First-principles data

Compound; Space group; Case; Theory; Remark; Result; expt.
Tm3Pt; Pnma, orthorhombic; no spin; r2SCAN; -; volume 25.9 Å³/atom; -
La7Co2In3; Cmmm, orthorhombic; -; r²SCAN+rVV10; -; "density 6.76 g/cm³; energy above competing phases 60 meV/atom; cohesive energy 4.27 eV/atom; states at Fermi level 0.70 per eV per atom"; -
BaLaCu10; Pmmm, orthorhombic; -; PBEsol; -; bulk modulus 97 GPa; -
scheelite HoVO4; -; -; r2SCAN; -; static dielectric constant 15.4; HoVO4 (I41/amd): static permittivity 13.3 (polycrystal, microwave dielectric measurement)
ThCoC2; Amm2; -; the Boltzmann equation for a metal (on r²SCAN's electron-phonon coupling, with PBEsol's spin-orbit correction); -; "mean free path of electrons at 300 K in r2SCAN, with any correction for spin-orbit coupling 2.8 nm; phonon-limited resistivity at 300 K 78.57 μΩ cm; resistivity at 300 K of a square wire 8 nm wide in r2SCAN, with any correction for spin-orbit coupling 84.5 μΩ cm; Drude lifetime of the electrons at 300 K in r2SCAN, with any correction for spin-orbit coupling 6.9 fs; ratio of the highest to the lowest resistivity by direction in r2SCAN, with any correction for spin-orbit coupling 1.47; phonon-limited resistivity at 300 K along the best direction in r2SCAN, with any correction for spin-orbit coupling 66.88 μΩ cm"; -
hexagonal GdInO3; -; -; r2SCAN; the magnetic order is undecided; "largest atomic moment 6.88 μB; magnetisation 0.38 T; lead of parallel spins over the best other order -3 meV per magnetic atom"; -
Sr2TmBiO6; P2_1/c, monoclinic; (10-1) slab; r2SCAN; -; surface energy 1.27 J/m2; -
ordered Sn0.25Si0.75O2; P3_221, trigonal; -; HSE06; -; computed least direct gap 5.64 eV; -